Q: What does DFT (PBEsol) give for HfSiC2 [P-4m2] (ε_[100] = -3%, uniaxial) (remark: without LO-TO splitting)?
A: The highest zone-center phonon is 765 cm-1.

Q: What does DFT (PBEsol) give for ordered Ga0.5Al0.5Sb [R-3m]?
A: The density is 6.106 g/cm³, the mean distance to the nearest neighbour is 2.839 Å, the lattice constant a is 3.999 Å, the lattice constant c is 20.04 Å and the mean distance from the Sb site to its 6 nearest neighbours is 2.850 Å.

Task: estimate the r2SCAN meta-GGA result for CaCuO2 [P4/mmm] (pressure: 10 GPa).
Answer: lowest optical phonon at the zone centre (negative if imaginary) 173.9 cm⁻¹

Task: estimate the DFT (PBEsol) result for cubic antiperovskite Ca3NSb (ε_[001] = +1.2%, uniaxial).
Answer: shear modulus (Hill average) 52.46 GPa, Young's modulus (Hill average) 122.2 GPa, energy relative to the unstrained cell 1.178 meV/atom, uniaxial stress, positive in tension 1.451 GPa and Poisson's ratio (Hill average) 0.164

Task: estimate the DFT (PBEsol) result for V3HfCN3 [P4mm].
Answer: elastic constant C33 527.8 GPa, elastic constant C44 123.5 GPa, Poisson's ratio (Hill average) 0.258, longitudinal speed of sound in a polycrystal 7.744 km/s, transverse speed of sound in a polycrystal 4.423 km/s and elastic Debye temperature 691.7 K

Task: estimate the r2SCAN meta-GGA result for ε-HfH2 [I4/mmm] (-1.6% biaxial strain in the (001) plane).
Answer: density of states within about 0.2 eV of the Fermi level 0.202 states/eV per atom, mean Fermi velocity 4.353 10⁵ m/s, Drude plasma energy (mean over directions) 3.980 eV, Drude plasma energy (in the basal plane) 3.963 eV, Drude plasma energy (along c) 4.012 eV and resistivity times mean free path, ρλ (mean over directions) 17.90 10⁻¹⁶ Ω m²

Task: estimate the GLLB-SC result for zircon-type HfSiO4 (pressure: 12 GPa) (remark: doubtful).
Answer: electron effective mass 1.92 m_e

Q: What does PET-OMat-S (machine-learned potential) give for RuCoSi [F-43m]?
A: The shear modulus (Hill average) is 30.77 GPa, the Young's modulus (Hill average) is 86.93 GPa, the elastic constant C11 is 205.2 GPa, the elastic constant C12 is 146.2 GPa, the elastic constant C44 is 31.62 GPa and the Poisson's ratio (Hill average) is 0.413.

Task: estimate the DFT (PBEsol) result for ordered AlSb0.5P0.5 [P-4m2].
Answer: volume 24 Å³/atom

Q: What does DFT-LDA give for CoCuAl2 [Fm-3m]?
A: The volume is 12 Å³/atom.

Q: What does PBE0@PBE give for CaF2 [Fm-3m] (at 5 GPa)?
A: The calculated smallest direct gap is 10.92 eV.
In the lab, CaF2 (fluorite, Fm-3m) at ambient pressure shows a smallest direct gap of 11.7 eV (single crystal, Γ15-Γ1 interband transition, above exciton peak, reflection spectra).

Task: estimate the DFT (PBE) result for TiPt2Al [P4mm].
Answer: density of states within about 0.2 eV of the Fermi level 0.518 states/eV per atom and mean Fermi velocity 3.103 10⁵ m/s

Task: estimate the HSE06@PBE result for CuAu-ordered In0.5Ga0.5P.
Answer: calculated band gap 1.7 eV
When In0.5Ga0.5P (phase not stated) is measured, the band gap is 1.83 eV (p-type).

Q: What does MACE-MPA-0 (machine-learned potential) give for Ru4Ti3Al [Im-3m]?
A: The formation energy is -0.8 eV/atom.

Task: estimate the DFT (PBEsol) result for YCd [Pm-3m] (remark: without LO-TO splitting).
Answer: highest zone-center phonon 130 cm-1

Task: estimate the MACE-MPA-0 (machine-learned potential) result for ScAuSn [P6_3/mmc].
Answer: bulk modulus 98 GPa

Task: estimate the DFT (PBEsol) result for antifluorite Rb2Se (biaxial ε_∥ = -2.25%, (001) plane) (remark: without LO-TO splitting).
Answer: highest zone-center phonon 109 cm-1

Q: What does PET-OMAD-S (machine-learned potential) give for NaMgSb [P4/nmm]?
A: The volume is 27 Å³/atom.
When it is measured, the volume is 27.57 Å³/atom (diffraction).

Q: What does PET-OMat-S+D3(BJ) (machine-learned potential) give for CdS [P6_3/mmc]?
A: The energy relative to the wurtzite structure is 101.1 meV/atom.

Task: estimate the PET-OMat-S+D3(BJ) (machine-learned potential) result for ordered AlP0.5As0.5 [P3m1] (biaxial ε_∥ = -2.4%, (11-20) plane).
Answer: energy relative to the unstrained cell 11.85 meV/atom and mean in-plane stress, positive in tension -3.599 GPa

Q: What does DFT (PBEsol) give for LiF (biaxial ε_∥ = -2%, (111) plane) (remark: doubtful)?
A: The mean lattice thermal conductivity at 300 K is 18.32 W/(m K), the lattice thermal conductivity across the c axis at 300 K is 18.38 W/(m K), the lattice thermal conductivity along the c axis at 300 K is 18.20 W/(m K) and the mean lattice thermal conductivity at 300 K with a single isotope of each element is 18.48 W/(m K).
Measurements on unstrained LiF (Fm-3m) find a thermal conductivity of 10 W/(m K) (273 K, isotopically pure 7Li) and a thermal conductivity of 14.2 W/(m K) (295 K, experimental value quoted from Sirdeshmukh's Alkali Halides handbook). Measurements on unstrained LiF (cubic, Fm-3m) find a thermal conductivity of 11.3 W/(m K).

Q: What does r2SCAN meta-GGA give for Cs2NiF6 [Fm-3m]?
A: The volume is 19 Å³/atom.

Q: What does PBE+D3(BJ) give for zinc blende BN (biaxial ε_∥ = -0.5%, (001) plane)?
A: The volume is 6 Å³/atom.
Experiment gives unstrained BN (F-43m) a volume of 5.91 Å³/atom (diffraction).

Q: What does PET-OMAD-S (machine-learned potential) give for Zn4SeO3 [P-43m]?
A: The bulk modulus is 113 GPa.